[r2SCAN+rVV10] Pd3As5Br21 in P-1: volume = 31.4 Å³/atom
[DFT-r2SCAN] ZrBeN2 in I-42d: volume = 11.4 Å³/atom
[DFT-HSE06] Ba2ZrO5 in Cm: volume = 16.9 Å³/atom
[DFT-r2SCAN] TaCsSe3 in P63/mmc: volume = 31.1 Å³/atom
[r2SCAN+rVV10] SnRbSb in Imm2: volume = 36.9 Å³/atom
[DFT-PBE] LaCaSbBr2 in P21/m: volume = 37.4 Å³/atom
[r2SCAN+U+rVV10] TlCoCl3 in Pm-3m: volume = 23.0 Å³/atom
[r2SCAN+rVV10] InBa3O3N in R3m: volume = 19.1 Å³/atom
[DFT-r2SCAN] KMgH3 in Pm-3m: volume = 12.7 Å³/atom [experiment: volume = 13.04 Å³/atom (diffraction)]
[r2SCAN+rVV10] PaCsS3 in Pm-3m: volume = 29.2 Å³/atom
[DFT-PBE] TaRe2B in Cmcm: volume = 13.2 Å³/atom
[DFT-r2SCAN] SnPd2U2 in P4/mbm: volume = 22.8 Å³/atom
[r2SCAN+rVV10] Cu2Tl3Br5 in R32: volume = 27.9 Å³/atom
[r2SCAN+D3] H7P3O5Cl2 in P1: volume = 13.9 Å³/atom
[r2SCAN+rVV10] CsSb (cesium monoantimonide) in P21/c: volume = 45.9 Å³/atom [experiment: CsSb (P212121): volume = 46.16 Å³/atom (diffraction)]
[DFT-r2SCAN] Cu3GeO5 in P-1: volume = 10.4 Å³/atom